DFT results

NiAs-type MnSb [P63/mmc, No. 194] by r2SCAN meta-GGA → energy of formation -0.2 eV/atom; vs measured: formation enthalpy -50 kJ/mol (298 K, thermochemical tables)
orthorhombic Cu2NiPd [Pmmn, No. 59] by r2SCAN meta-GGA → energy of formation 0.0 eV/atom
Mo2Ni5Ir2 [P-1] by r2SCAN meta-GGA → energy of formation -0.1 eV/atom
orthorhombic Pt3Zn [Cmmm, No. 65] by r2SCAN meta-GGA → energy of formation -0.4 eV/atom
Sr2GdOsO6 [C2/m] by r2SCAN meta-GGA → energy of formation -2.7 eV/atom
orthorhombic CoGe4Y2 [Amm2, No. 38] by r2SCAN meta-GGA → energy of formation -0.7 eV/atom
orthorhombic CsP [P212121, No. 19] by r2SCAN+rVV10 → energy of formation -0.6 eV/atom
hexagonal Ga3Sc [P63/mmc, No. 194] by r2SCAN meta-GGA → energy of formation -0.5 eV/atom
monoclinic MnO4V [Pc, No. 7] by r2SCAN+U → energy of formation -2.2 eV/atom
cubic CuGaScZr [F-43m, No. 216] by r2SCAN meta-GGA → energy of formation -0.4 eV/atom
tetragonal CuFe3Pd12 [P4/mmm, No. 123] by r2SCAN meta-GGA → energy of formation -0.1 eV/atom
C15H5BBr2Cl4F2N2O [P-1] by r2SCAN+rVV10 → energy of formation -0.3 eV/atom